Computed values

TcO2 (space group Fm-3m, no. 225) by MACE-MPA-0 (machine-learned potential) → volume 10.1 Å³/atom
Mg2TlAlI8 (space group Cmmm, no. 65) by GGA-PBEsol → volume 36.7 Å³/atom
B3AlP4 (space group P-4m2, no. 115) by PET-OMAD-S+D3(BJ) (machine-learned potential) → volume 13.1 Å³/atom
CsRbPb2I6 (space group P4/mmm, no. 123), P = 1.5 GPa by PET-MAD-S 1.6 (machine-learned potential) → volume 47.0 Å³/atom
Li2TaNbO6 (space group C2, no. 5), -0.75% biaxial strain parallel to (001) by MACE-MPA-0 (machine-learned potential) → volume 12.4 Å³/atom
rutile WO2 by r²SCAN → volume 11.1 Å³/atom; vs expt.: WO2 (P21/c): volume 11.09 Å³/atom (diffraction)
Na3LiS4 (space group P-3m1), -2.4% biaxial strain in the (0001) plane by PET-MAD-S 1.6+D3(BJ) (machine-learned potential) → volume 19.1 Å³/atom
Ba2InSbSe5 (space group Cmc21), +1.5% biaxial strain in the (001) plane by DFT-LDA → volume 29.0 Å³/atom; vs expt.: unstrained Ba2InSbSe5 (Cmc21): volume 29.56 Å³/atom (153 K, diffraction)
SnGeSi2O8 (space group Imm2, no. 44) by GGA-PBE → volume 9.7 Å³/atom
KLaHf2O6 (space group Amm2, no. 38) by GGA-PBEsol (remark: doubtful) → volume 13.8 Å³/atom
YPdAlO4 (space group I4mm, no. 107) by GGA-PBE → volume 12.8 Å³/atom
2H-SiC, +0.75% biaxial strain parallel to (10-10) by CHGNet 0.3.0 (machine-learned potential) → volume 10.6 Å³/atom; vs expt.: unstrained SiC (P63mc): volume 10.34 Å³/atom (diffraction)
Nb3V3Sn2 (space group R32, no. 155), +0.8% biaxial strain parallel to (0001) by MACE-MPA-0 (machine-learned potential) → volume 17.6 Å³/atom
CuZnO2 (space group P-4m2, no. 115) by GGA-PBE → volume 12.0 Å³/atom
Ga3AlB2N6 (space group Cm, no. 8) by PET-MAD-S 1.6+D3(BJ) (machine-learned potential) → volume 12.8 Å³/atom
Ti3Sn (space group Pm-3m), -1.5% uniaxial strain along [001] by GGA-PBEsol → volume 17.3 Å³/atom